First-principles data

- solongoite (Ca2B3O8H4Cl): r2SCAN cell volume per atom 10.0 Å³/atom
- RhMo2Ti2 (I4/mmm, #139): r2SCAN cell volume per atom 15.3 Å³/atom
- Pt2Pd8Mn (C2/m, #12): r2SCAN cell volume per atom 14.9 Å³/atom
- Pd2RhSc (P4/mmm, #123): r2SCAN cell volume per atom 15.4 Å³/atom
- NaBaYB2O6 (R-3, #148): r2SCAN cell volume per atom 13.5 Å³/atom
- IrCaGe (P4/nmm, #129): r2SCAN cell volume per atom 20.2 Å³/atom
- YRbI4 (C2/c, #15): r²SCAN+rVV10 cell volume per atom 55.2 Å³/atom
- In2PtBa2 (C2/m, #12): r2SCAN cell volume per atom 32.9 Å³/atom
- YMg8Ag4 (I4/mmm): r2SCAN cell volume per atom 20.6 Å³/atom
- HfPu3Rb4Te8 (R-3m, #166): r²SCAN+rVV10 cell volume per atom 37.3 Å³/atom
- KYCl4 (P2/c): r²SCAN+rVV10 cell volume per atom 29.5 Å³/atom
- C6H6CrN4S2 (P212121, #19): r²SCAN+rVV10 cell volume per atom 12.8 Å³/atom [experimental value: volume = 13.91 Å³/atom (295 K, diffraction)]
- FeTi2B2 (Cmmm, #65): r2SCAN cell volume per atom 10.4 Å³/atom
- Fe2NiI8 (C2/m, #12): r²SCAN+U+rVV10 cell volume per atom 36.8 Å³/atom
- Ni9La2Ba (R-3m, #166): r2SCAN cell volume per atom 15.4 Å³/atom
- CoMgGd2O6 (R-3, #148): r²SCAN+U cell volume per atom 10.8 Å³/atom
- Ga2Au3Cu4 (C2/m, #12): r2SCAN cell volume per atom 14.3 Å³/atom
- KRe4O8F13 (C2): r²SCAN+rVV10 cell volume per atom 13.6 Å³/atom
- HgN2Br2 (C2/m, #12): r²SCAN+rVV10 cell volume per atom 27.5 Å³/atom
- InTiPd2 (P4/mmm, #123): r2SCAN cell volume per atom 16.7 Å³/atom
- Y5Te8 (C2/m, #12): r²SCAN+rVV10 cell volume per atom 35.6 Å³/atom
- AgTl2I3 (R-3, #148): r²SCAN+rVV10 cell volume per atom 34.4 Å³/atom [experimental value: volume = 34.87 Å³/atom (diffraction)]
- YPdBC (P4/nmm): r2SCAN cell volume per atom 13.6 Å³/atom
- GaZnAg2Sc4 (R-3m, #166): r2SCAN cell volume per atom 19.4 Å³/atom